{"formula": "LaGaSe2", "sg": "R-3m", "xc": "r2SCAN", "remark": "without LO-TO splitting", "highest zone-center phonon frequency [cm⁻¹]": 158}
{"formula": "VNi₂", "sg": "I4/mmm, No. 139", "xc": "r2SCAN", "volume [Å³ per atom]": 11.3, "expt.": "VNi2 (Immm): volume 11.57 Å³/atom (diffraction)"}
{"formula": "Sc₂HfAlN", "sg": "P4/mmm, No. 123", "xc": "PBEsol", "density of states within about 0.2 eV of the Fermi level [states/eV per atom]": 0.489, "shear modulus (Hill average) [GPa]": 91.62, "Young's modulus (Hill average) [GPa]": 223.3, "elastic constant C11 [GPa]": 253.1, "elastic constant C12 [GPa]": 47.86, "elastic constant C13 [GPa]": 72.84}
{"formula": "MgHfIrGa", "sg": "F-43m", "xc": "PBEsol+SOC", "computed band gap [eV]": 0.00}
{"formula": "Rb₂CdF₄", "sg": "I4/mmm, No. 139", "xc": "PBEsol", "volume [Å³ per atom]": 19.3}
{"formula": "TaIr₂Cu", "sg": "P4/mmm, No. 123", "xc": "r2SCAN", "volume [Å³ per atom]": 14.3}
{"formula": "InAl₄N₂P₃", "sg": "R3m, No. 160", "case": "+3% isotropic strain within the (10-10) plane", "xc": "BLYP", "energy relative to the unstrained cell [meV/atom]": 16.46, "mean in-plane stress, positive in tension [GPa]": 4.809}
{"formula": "ordered Cs₀.₂₅Rb₀.₇₅O", "sg": "C2, No. 5", "xc": "PBEsol", "mean electron effective mass [electron masses]": 1.03}
{"formula": "NbC", "sg": "P-6m2", "xc": "HSE06", "remark": "without LO-TO splitting", "highest zone-center phonon frequency [cm⁻¹]": 516, "expt.": "NbC (Fm-3m): zone-centre TO phonon 17 THz (zone-centre optical mode, TO and LO not distinguished)"}
{"formula": "Ca₂Au₂AsBi", "sg": "P3m1, No. 156", "xc": "r2SCAN", "volume [Å³ per atom]": 24.4}
{"formula": "CaMgS₂", "sg": "Cmcm, No. 63", "xc": "PBEsol", "remark": "without LO-TO splitting", "highest zone-center phonon frequency [cm⁻¹]": 375}
{"formula": "MnPt5", "sg": "Cmmm", "case": "+2% biaxial strain in the (010) plane, other dimensions held", "xc": "HSE06", "density of states within about 0.2 eV of the Fermi level [states/eV per atom]": 0.440, "spin polarisation near the Fermi level [%]": 5.04, "largest spin moment on one atom [μB]": 4.397, "energy relative to the unstrained cell [meV/atom]": 17.03, "mean in-plane stress, positive in tension [GPa]": 8.651}
{"formula": "Tl3Ga3SeS2Te3", "sg": "P1", "case": "at 1 GPa", "xc": "r²SCAN+D3(BJ)", "remark": "without LO-TO splitting", "highest zone-center phonon frequency [cm⁻¹]": 338}
{"formula": "CdGeIn₄O₈", "sg": "R3m, No. 160", "xc": "r2SCAN", "formation energy [eV per atom]": -1.58}
{"formula": "ordered Ga₀.₂₅Al₀.₇₅P₀.₂₅As₀.₇₅", "sg": "Pmm2, No. 25", "xc": "MS2", "volume [Å³ per atom]": 22.3}
{"formula": "HfAg2", "sg": "P6/mmm", "xc": "r2SCAN", "formation energy [eV per atom]": 0.03}
{"formula": "Ca2AsPS6", "sg": "R3", "case": "+1% biaxial strain in the (0001) plane", "xc": "HSE12", "computed band gap [eV]": 3.76}
{"formula": "ordered CaRu₂GeAs₀.₅P₀.₅", "sg": "Amm2, No. 38", "xc": "HSE06", "longitudinal speed of sound in a polycrystal [km/s]": 5.580, "transverse speed of sound in a polycrystal [km/s]": 3.269, "elastic Debye temperature [K]": 417.2}
{"formula": "rhombohedral tungsten disulfide", "case": "+1.5% isotropic strain within the (0001) plane", "xc": "HSE06+D3(BJ)", "computed band gap [eV]": 1.26, "expt.": "unstrained WS2 (3R, R3m): optical gap 2.07 eV"}
{"formula": "MnPd₂Pb", "sg": "Fm-3m, No. 225", "xc": "PBEsol", "lowest optical phonon at the zone centre (negative if imaginary) [cm⁻¹]": 96.78}
{"formula": "B2NP", "sg": "I-42d", "xc": "vdW-DF-cx", "formation energy [eV per atom]": -0.65}
{"formula": "LuGa₃SiGe₃O₁₄", "sg": "C2/m, No. 12", "xc": "HSE06", "computed band gap [eV]": 3.04}
{"formula": "CuBiSe₂", "sg": "R3m, No. 160", "xc": "r2SCAN", "volume [Å³ per atom]": 27.9}
{"formula": "In3AlAs4", "sg": "P3m1", "case": "+0.75% biaxial strain in the (0001) plane", "xc": "DD-RSH-CAM", "computed band gap [eV]": 0.81}